Simulation summary

crystal; space group; case; method; remark; result; lab value
Sc₂InAlN₄ (scandium indium aluminum nitride); #156; -; DFT (r2SCAN); -; heat of formation -1.33 eV per atom; -
Mg-Cu-Sn compound MgCu₂Sn₂; #12; -; hybrid DFT (HSE06); -; wavenumber of the lowest-lying optical phonon at the Brillouin zone centre (negative if imaginary) 73.49 cm-1; -
ordered Ga₀.₄Al₀.₆As; #160; keeping the Ga₂Al₃P₅ lattice; DFT (r2SCAN); -; calculated smallest valence-to-conduction band gap at the same k-point 2.131 eV; -
CsRbAg2Te2; P-3m1; -; DFT (r2SCAN); -; V/N 36.2 A^3/atom; -
Ta-Pd compound Ta₂Pd; #69; -; PET-OMat-S (machine-learned potential); -; V/N 17.1 A^3/atom; -
Al₃P₂As; #21; -; hybrid DFT (HSE06); -; calculated E_gap 2.04 eV; -
Ca₃SSe₂; #71; -; DFT (r2SCAN); -; calculated smallest valence-to-conduction band gap at the same k-point 3.210 eV; -
Y2RhGa3; Cm; -; PET-OMAD-S (machine-learned potential); -; heat of formation -0.81 eV per atom; -
In₃LiSb₂Te₂; #115; -; HLE17; -; electron band mass 0.07 mₑ; -
NaTl₃Br₄ (sodium thallium bromide); #65; +2% axial strain in the [010] direction; mTASK; -; calculated smallest valence-to-conduction band gap at the same k-point 4.418 eV; -
RbYSe₂ (rubidium yttrium selenide); #160; keeping the KYSe₂ lattice; SCAN0; -; calculated E_gap 3.93 eV; -
ordered GeSe₀.₂₅Te₀.₇₅; #65; -; DFT (LDA); -; V/N 23.9 A^3/atom; -
Mg-La-Zn-Al compound Mg₃La₃Zn₂Al; #189; -; AM05; -; DOS near E_F (about ±0.2 eV) 0.764 states/eV per atom; -
LiZrIrPb; F-43m; -; DFT-PBEsol; -; heat of formation -0.53 eV per atom; -
HfSiO₄ (hafnium silicate); #125; -; hybrid DFT (HSE06); -; V/N 9.6 A^3/atom; HfSiO4 (I41/amd): volume 10.73 Å³/atom (diffraction)
Zr₂WSi₆ (zirconium tungsten silicide); #21; -; vdW-DF2; -; DOS near E_F (about ±0.2 eV) 0.254 states/eV per atom; -
KBiW₂O₈ (potassium bismuth tungstate); #82; -; MACE-MPA-0 (machine-learned potential); without LO-TO splitting; ω_max(Γ) 849 cm-1; -
Mg-La-Cu-Ga compound MgLaCuGa₂; #119; -; hybrid DFT (HSE06); -; calculated E_gap 0.00 eV; -
Y₄CS₃; #139; -; WC; doubtful: it includes the strain energy of another functional's geometry; heat of formation -1.88 eV per atom; -
Co-Fe-Al compound Co₂FeAl; #225; -3.6% uniaxial deformation along [001], cell otherwise fixed; SevenNet-l3i5 (machine-learned potential); -; "energy relative to the unstrained structure 9.310 meV atom⁻¹; stress along the uniaxial loading direction (positive for tension) -7.252 GPa"; -
MgCdRh₂Ge (magnesium cadmium rhodium germanide); #8; -; DFT-PBEsol; -; "DOS near E_F (about ±0.4 eV) 0.426 states/eV per atom; maximum phonon frequency at Γ (simulation cell) 323.9 cm-1; enthalpy of mixing ΔH_mix from the Immm end members Mg₂Rh₂Ge and Cd₂Rh₂Ge -7.942 meV atom⁻¹"; -
Mg₃O₂Se; #9; -; hybrid DFT (HSE06); -; calculated E_gap 2.88 eV; -
Cd6S3Se2Te; P-4m2; -; DFT (r2SCAN); -; "ρ_calc 5.214 g/cm^3; mean nearest-neighbour (NN) spacing 2.601 Å; unit-cell parameter a 4.308 Å; cell parameter along the c axis 18.12 Å; mean Cd-site bond distance (CN = 4) 2.633 Å"; -
La-Sc-Cu compound LaSc₂Cu; #99; -; DFT (r2SCAN); -; heat of formation -0.03 eV per atom; -
Sc₄In₂AlN₇ (scandium indium aluminum nitride); #160; -; r²SCAN+D3(BJ)-ATM; -; heat of formation -1.43 eV per atom; -
Zn5SeS3Te; Cm; -; Stillinger-Weber (force field); -; "transverse acoustic velocity v_T in polycrystalline form 2.728 km s⁻¹; Debye temperature derived from elastic moduli 323.2 K"; -
ordered KTe₀.₅Se₁.₅; #9; -; DFT-PBEsol; doubtful; electron band mass 0.90 mₑ; -
MgGeO3; P21/m; -; DFT (LDA); -; calculated smallest valence-to-conduction band gap at the same k-point 3.456 eV; MgGeO3 (Pbca): optical gap 5.68 eV (polycrystal, 295 K, diffuse reflectance)
Co-Ni-Cu-In compound Co₃NiCu₂In₂; #69; -; DFT (r2SCAN); -; V/N 13.5 A^3/atom; -
BaBe₂P₂ (barium beryllium phosphide); #139; -; MACE-MPA-0 (machine-learned potential); without LO-TO splitting; ω_max(Γ) 565 cm-1; -
spinel silicon nitride; -; +2% (111) biaxial strain; hybrid DFT (HSE06); -; "unit-cell parameter a 7.803 Å; ρ_calc 3.924 g/cm^3; mean nearest-neighbour (NN) spacing 1.818 Å; min. Si–1NN distance 1.770 Å; maximum first-shell Si–neighbour separation r_max 1.897 Å; (111) out-of-plane strain -0.438 %"; "unstrained Si3N4 (γ (cubic spinel), Fd-3m): density 4.012 g/cm³ (polycrystal); unstrained Si3N4 (γ, spinel, Fd-3m): a = 7.738 Å"
ZnCdSn2P3As; P1; +1% biaxial strain in the (001) plane; hybrid DFT (HSE06); without LO-TO splitting; ω_max(Γ) 346 cm-1; -